Simulation summary

Compound, Symmetry, Case, Functional, Result, expt.
A15 Nb3Sn, Pm-3n, -, r2SCAN, lattice constant a 5.304 Å; density 8.847 g/cm³; mean distance to the nearest neighbour 2.730 Å; mean distance from Sn to its 12 nearest neighbours 2.965 Å, "a = 5.293 Å (cubic A15, 300 K, X-ray powder diffraction), density = 8.92 g/cm³"
Mg₃AsP, P3m1, 1/1 SL, PBEsol, transverse speed of sound in a polycrystal 3.009 km/s; elastic Debye temperature 368.3 K, -